DFT results

Crystal; Symmetry; System; Theory; Average volume per atom [Å^3/atom]; expt.
C4Nb3Zr3; P3m1, no. 156; -; r2SCAN; 15; -
AlFe8Nb3; P3m1, no. 156; -; PBE; 13; -
alpha-tungsten diphosphide; -; -; PBE; 15; volume = 14.60 Å³/atom (diffraction)
GeSiTi2; Pmmm, no. 47; -; MACE-MPA-0 (machine-learned potential); 15; -
ScHf4AlN2; P-6m2; -; PBEsol; 16; -
As3B2In; P-3m1, no. 164; -; PBE+D3(BJ); 17; -
21R-silicon carbide; R3m, no. 160; -; Vashishta (force field); 10; SiC (P3m1): volume = 10.35 Å³/atom (diffraction)
Ba3HfO9Ti2; Pmm2, no. 25; -0.8% axial strain in the [010] direction; r2SCAN; 13; -
Ni3Pt; Pmmm, no. 47; +0.8% axial strain in the [010] direction; PET-OMat-S (machine-learned potential); 12; -
NbRe3; P4/mmm, no. 123; -; PBEsol; 15; -
GeSi3Sn4; Pm, no. 6; -; GFN1-xTB (tight binding); 27; -
La5Sb3; P63/mcm; -; PBEsol; 32; -
GaIn5N6; P3m1; -; PBE; 15; -
MgS2Sn; P4/nmm, no. 129; at a pressure of 4 GPa; rVV10; 23; -
Co2KO6Y; P4/mmm, no. 123; -; PBEsol; 10; -
fluorite-type tin dioxide; -; -; r2SCAN; 11; SnO2 (P42/mnm): volume = 11.91 Å³/atom (diffraction)